Simulation summary

With HSE06, we obtain for thallium bismuth disulfide (TlBiS2) (R-3m) a theoretical energy band gap of 0.97 eV. In experiments on it, the band gap is 0.4 eV. With EV93, we obtain for MgCd2PClI2 (Pm) (on the lattice of MgCd2AsClI2) an average electronic part of the relative permittivity of 4.287 and a long-wavelength refractive index n∞ averaged over polarisation directions of 2.071. With r²SCAN, we obtain for Li2CdTi6C3 (Cm) (remark: doubtful) a ΔEf of -0.54 eV per atom. Calculations on AlBr2I (Cmcm) with r²SCAN yield a lowest ω_opt(Γ) (< 0 if imaginary) of -70.70 cm⁻¹. Calculations on AuBiS2 (R-3m) with HISS yield a theoretical min. direct gap of 2.642 eV. Calculations on CdInAsS (R3m) (+1.5% uniaxial strain along [0001]) with r2SCAN-L yield a theoretical min. direct gap of 0.259 eV. With r²SCAN, we obtain for ScAsSSe3 (P1) a lowest ω_opt(Γ) (< 0 if imaginary) of 45.13 cm⁻¹. Calculations on TaPd2 (Immm) (+1.2% biaxial strain in the (001) plane) with PET-OMat-S (machine-learned potential) yield an atomic volume of 16.1 Å³ per atom. Experiment gives unstrained TaPd2 (Immm) a volume of 15.36 Å³/atom (diffraction). With PBEsol, we obtain for RbYIn2F6 (R3) (at 1.5 GPa) (remark: without LO-TO splitting) a highest phonon wavenumber at q = 0 (without LO–TO splitting) of 450 cm⁻¹. With HSE06, we obtain for NbMo (Fd-3m) (on the lattice of VMo) a density of states within about 0.2 eV of the Fermi energy of 0.476 states/eV per atom and a mean carrier speed at the Fermi energy of 10.29 10⁵ m/s. With EAM (force field), we obtain for Ti3AlCo4 (Im-3m) a highest Γ-point phonon frequency of the simulation cell of 316.3 cm⁻¹ and a ΔE_mix vs. Pm-3m TiCo and Pm-3m AlCo of 7.769 meV per atom. With r²SCAN, we obtain for rhombohedral tetraaluminium tricarbide (+3.38% shear strain between [1-100] and [0001]) a lowest ω_opt(Γ) (< 0 if imaginary) of 174.7 cm⁻¹, an average electronic part of the relative permittivity of 7.260 and a long-wavelength refractive index n∞ averaged over polarisation directions of 2.695. Measurements on unstrained Al4C3 (R-3m) find a refractive index of 2.7 (at 589 nm, single value). Calculations on Zn5InTe (P4/mmm) with r²SCAN yield a ΔEf of 0.11 eV per atom. With PBEsol, we obtain for RhAg3Zn4 (P4/mmm) (remark: without LO-TO splitting) a highest phonon wavenumber at q = 0 (without LO–TO splitting) of 208 cm⁻¹. With HSE06, we obtain for CdSn3Se4 (P4/mmm) (+4.5% shear strain between [100] and [001]) a theoretical energy band gap of 0.00 eV. Calculations on BaNiRhP2 (I-4m2) with MACE-MPA-0 (machine-learned potential) yield a ΔEf of -0.86 eV per atom.